Simulation summary

Formula & Symmetry & Functional & Crystal density [g cm⁻³] & Average nearest-neighbor distance ⟨d$_{NN}$⟩ [Å] & Cell parameter a [Å] & c lattice constant [Å] & Mean Nb-site bond distance (CN = 9) [Å] & experiment \\
\hline
NbSiAs & P4/nmm & PBE & 6.635 & 2.620 & 3.511 & 7.957 & 2.707 & a = 3.491, c = 7.899 Å \\